Simulation summary

formula  space group  system  functional  remark  result  experiment
tetragonal zircon BiVO4  -  (100) surface, 7.3 Å film  DFT (r2SCAN)  -  electron affinity 4.24 eV  -
Ti4AuSiN2  P-6m2  neutral Si-on-Au antisite, 32-atom cell, from the pure elements  PET-OMat-S (machine-learned potential)  -  formation energy -0.09 eV  -
MoSSe  R3m  2D sheet, 4 layers  DFT (LDA)  doubtful  electron affinity 4.00 eV  -
Ba3Sr3La2In8  I4/mmm  -  hybrid DFT (HSE06)  doubtful: the cell and its end members may not have kept one structure  energy of mixing from Sr3LaIn4 and Ba3LaIn4 in the P4/mmm structure 1.512 meV/atom  -
Ru5Ir6Co  Immm  -  PET-OMat-S (machine-learned potential)  -  formation energy -0.01 eV per atom  -
Cr3CN  Cmcm  -  PBEsol+DMFT  -  largest lasting moment of a d shell in the paramagnet 0.363 μB; largest instantaneous moment of a d shell 1.979 μB  -
Pb4Se3Te  P21/m  (100) surface, 10.1 Å film  vdW-DF3-opt2  doubtful: the cells may differ in a second way, such as a distortion that only some of them made, so their differences needn't come from the stated change  computed smallest direct gap 1.009 eV  -
KCaSbI6  P312  (11-20) surface, 3.9 Å film  AM05  doubtful: it includes the strain energy of another functional's geometry  surface energy 0.13 J/m²  -
ZrCr2Al4  I4/mmm  neutral antisite Zr on the Al sublattice, 28-atom cell, from the pure elements  DFT (r2SCAN)  -  formation energy 1.70 eV  -
Sr2N2Cl  C2/c  neutral N vacancy defect, 30-atom cell  SG4  -  density of states within about 0.4 eV of the Fermi level 0.389 states/eV per atom  -
Zr3PtNi2Zn3  P31m  neutral Zn-on-Ni antisite, 27-atom cell, from the pure elements  DFT (r2SCAN)  -  formation energy 0.39 eV  -
Ba4NiPt7P12  P-1  -  DFT (r2SCAN)  doubtful: it includes the strain energy of another functional's geometry  energy of mixing from BaPt2P3 and BaNi2P3 in the P21/c structure 12.75 meV/atom  -
NbRhCoGa  F-43m  (110) surface, 8.6 Å film  DFT (PBEsol)  -  surface energy 1.91 J/m²  -
Sc2Pt8As  P4/mmm  substitutional P on the As site, 1 in 4  DFT (r2SCAN)  -  lattice constant a 3.980 Å; lattice constant c 11.07 Å; mean distance from the doped site to its 8 nearest neighbours 2.471 Å; change in volume per atom -0.674 %  -
CuSn2  Fm-3m  (111) surface, 7.4 Å film  DFT (r2SCAN)  doubtful  work function 4.22 eV  -
CaLaZn  I4mm  (100) surface, 5.4 Å film  WC  doubtful: it includes the strain energy of another functional's geometry  surface energy 1.11 J/m²  -
HfMoN2  Pnma  (100) surface, 10.9 Å film  DFT (PBEsol)  -  work function 4.46 eV  -
Ta2Mo3  R-3m  neutral Ta vacancy defect, 35-atom cell, Ta-rich  PET-MAD-S 1.6 (machine-learned potential)  -  formation energy 4.08 eV  -
TiAl8  I4/mmm  (001) surface, 3.9 Å film  GAM  doubtful: it includes the strain energy of another functional's geometry  surface energy 2.13 J/m²  -
VNi3  P6_3/mmc  -  MEAM (force field)  -  volume 11.9 Å³ per atom  VNi3 (I4/mmm): volume = 11.14 Å³/atom (diffraction)
FeCo7  P-6m2  -  DFT (PBEsol)  -  volume 10.5 Å³ per atom  -
gamma-Ti3O5  C2/c  Bi substituting for Ti (site 1 of 2), 1 in 12  DFT (PBEsol)  -  substitution energy 5.50 eV  -
Sr2Au2Bi  Cmmm  -  DFT (r2SCAN)  -  lattice constant a 4.757 Å; lattice constant b 15.56 Å; lattice constant c 3.840 Å; density 9.092 g/cm³; mean distance to the nearest neighbour 3.054 Å; shortest distance between two atoms 2.803 Å  -
AgP2BiSe6  R-3  -  DFT (LDA)  -  computed smallest direct gap 1.231 eV  smallest direct gap = 1.67 eV (20 K, micro-thermoreflectance)
MoPt3  P4/mmm  -  hybrid DFT (HSE06)  -  density of states within about 0.4 eV of the Fermi level 0.595 states/eV per atom  -
TiMnFeCo  F-43m  -  OFR2  doubtful  magnetic moment 1.05 μB per atom  -
Nb5GaSn2  C2/c  (010) surface, 10.6 Å film  hybrid DFT (HSE06)  doubtful: it includes the strain energy of another functional's geometry  surface energy 2.15 J/m²  -
Pt2AgS4  I41/amd  Te substituting for S, 1 in 16  v2-sregTM  -  density of states within about 0.4 eV of the Fermi level 0.504 states/eV per atom  -
GaAlNSb  Cc  neutral Sb vacancy defect, 40-atom cell  DFT (LDA)  doubtful  net spin moment of the cell 0.002 μB; largest spin moment on one atom 0.000 μB  -
CaCuO2  P4/mmm  substitutional Pt on the Ca site, 1 in 8  PBEsol+DMFT  -  largest lasting moment of a d shell in the paramagnet 0.018 μB; largest instantaneous moment of a d shell 0.451 μB  -
Rb3Ag3As2  R-3m  -  DFT (PBEsol)  -  elastic constant C44 10.92 GPa; highest zone-centre vibration of the computed cell 237.8 cm⁻¹; Poisson's ratio (Hill average) 0.316; longitudinal speed of sound in a polycrystal 2.679 km/s; transverse speed of sound in a polycrystal 1.390 km/s; elastic Debye temperature 150.7 K  -
Cs2LiPO4  Cmc2_1  neutral Cs vacancy defect (7-fold site), 32-atom cell  DFT (r2SCAN)  -  mean outward shift of the defect site's first shell of neighbours 0.014 Å; largest shift of a host atom 0.228 Å  -